First-principles data

Calculations on orthorhombic MoB₄ (molybdenum boride) in Immm with PBEsol yield a cell volume per atom of 8.4 Å³/atom.
Calculations on xenotime-type ScPO₄ (uniaxial [110] strain of -0.75%) with PBEsol yield a cell volume per atom of 10.4 Å³/atom. In the lab, unstrained ScPO4 (I41/amd) shows a volume of 10.43 Å³/atom (diffraction).
Calculations on TiNiSn in Amm2 with LDA yield a cell volume per atom of 15.8 Å³/atom. In the lab, TiNiSn (F-43m) shows a volume of 17.44 Å³/atom (diffraction).
With r2SCAN, we obtain for monoclinic Ti₄PdNi₃Si₄ (titanium palladium nickel silicide) in Pm a cell volume per atom of 13.4 Å³/atom.
With PBEsol, we obtain for rhombohedral BaTi₂ZrO₆ (barium titanium zirconium oxide) in R32 (at a pressure of 6 GPa) a cell volume per atom of 11.6 Å³/atom.
Calculations on rhombohedral MnCdSeTe in R3m (non-spin-polarized) with PBEsol yield a cell volume per atom of 24.0 Å³/atom.
Calculations on monoclinic HfZrO₄ (hafnium zirconium oxide) in Pc with PET-OMat-S+D3(BJ) (machine-learned potential) yield a cell volume per atom of 11.2 Å³/atom.
With LDA, we obtain for cubic SiO₂ in Fd3̄m a cell volume per atom of 16.9 Å³/atom. When SiO2 (Fd-3m) is measured, the volume is 15.04 Å³/atom (diffraction).
With PBE, we obtain for monoclinic Nb₈AsP₇ in C2 a cell volume per atom of 16.2 Å³/atom.
Calculations on tetradymite-type Sb2SeTe2 in R-3m with PET-OMat-S+D3(BJ) (machine-learned potential) yield a cell volume per atom of 30.0 Å³/atom. In experiments on it, the volume is 30.32 Å³/atom (302 K, diffraction).
With PBE+U, we obtain for tetragonal Li₆MnO₅ (lithium manganese oxide) in I4mm a cell volume per atom of 8.7 Å³/atom.
With r2SCAN, we obtain for trigonal ZnHgSeTe in P3m1 (+3% (112̄0) biaxial strain) a cell volume per atom of 29.9 Å³/atom.
Calculations on tetragonal MgMn₃Se₄ (magnesium manganese selenide) in P4̄m2 with PBEsol yield a cell volume per atom of 23.8 Å³/atom.
With GFN1-xTB (tight binding), we obtain for monoclinic Ge₄Si in C2/m a cell volume per atom of 23.9 Å³/atom.
Calculations on monoclinic TaMo₅N₆ (tantalum molybdenum nitride) in C2/m (at a pressure of 2 GPa) with PET-OMat-S (machine-learned potential) yield a cell volume per atom of 10.1 Å³/atom.
With WC, we obtain for Cd2Zn3S5 in R3m (-1% biaxial strain in the (11-20) plane) a cell volume per atom of 21.0 Å³/atom.
With PBEsol, we obtain for tetragonal intermetallic RuNiAl₂ in P4/mmm (-1.6% (001) biaxial strain) a cell volume per atom of 12.4 Å³/atom.
With PBEsol, we obtain for MgPbF6 in P4/mmm (at 1.5 GPa) a cell volume per atom of 17.5 Å³/atom. As measured, MgPbF6 (R-3) at ambient pressure has a volume of 13.88 Å³/atom (diffraction).
With PBEsol, we obtain for trigonal ZnSiP₂ in P3m1 a cell volume per atom of 18.9 Å³/atom.
With EAM (force field), we obtain for FeCoNi2 in Fm-3m a cell volume per atom of 11.3 Å³/atom.
With r2SCAN, we obtain for trigonal AlInPSb in P3m1 a cell volume per atom of 27.5 Å³/atom.
Calculations on NiPb3P4 in I-42m (+2% biaxial strain in the (100) plane) with LDA yield a cell volume per atom of 23.9 Å³/atom.
With GFN1-xTB (tight binding), we obtain for cubic B₄SbP₃ in P4̄3m a cell volume per atom of 13.1 Å³/atom.
Calculations on hexagonal MnFeGe (manganese iron germanide) in P6₃/mmc (+1% (0001) biaxial strain) with LDA yield a cell volume per atom of 11.5 Å³/atom.
With PET-OMat-S (machine-learned potential), we obtain for monoclinic GeSi₂N₄ in P2₁/m (+3% (001) biaxial strain) a cell volume per atom of 11.7 Å³/atom.
With PET-OMAD-S (machine-learned potential), we obtain for orthorhombic GaAl₅As₆ (gallium aluminum arsenide) in Pmm2 (uniaxial [010] strain of +2%) a cell volume per atom of 23.1 Å³/atom.
With PBE, we obtain for cubic Si₄Ge₃C in P4̄3m (uniaxial [111] strain of +3%) a cell volume per atom of 18.8 Å³/atom.
With PBEsol, we obtain for rhombohedral HfSnO₄ (hafnium tin oxide) in R3̄m (at a pressure of 7.5 GPa) a cell volume per atom of 10.5 Å³/atom.
Calculations on thortveitite-type Cd2As2O7 in C2/m with PBEsol yield a cell volume per atom of 13.9 Å³/atom. Experiment gives it a volume of 13.55 Å³/atom (293 K, diffraction).
With PBEsol, we obtain for monoclinic GaAlSc₂Zn₂O₈ in Pm a cell volume per atom of 11.0 Å³/atom.
With LDA, we obtain for Sr2GaTaO6 in I4/m a cell volume per atom of 11.9 Å³/atom. In the lab, it shows a volume of 12.27 Å³/atom (298 K, diffraction).
Calculations on double perovskite NbNdBa₂O₆ with PBEsol yield a cell volume per atom of 15.3 Å³/atom. As measured, NbNdBa2O6 (C2/m) has a volume of 15.69 Å³/atom (diffraction).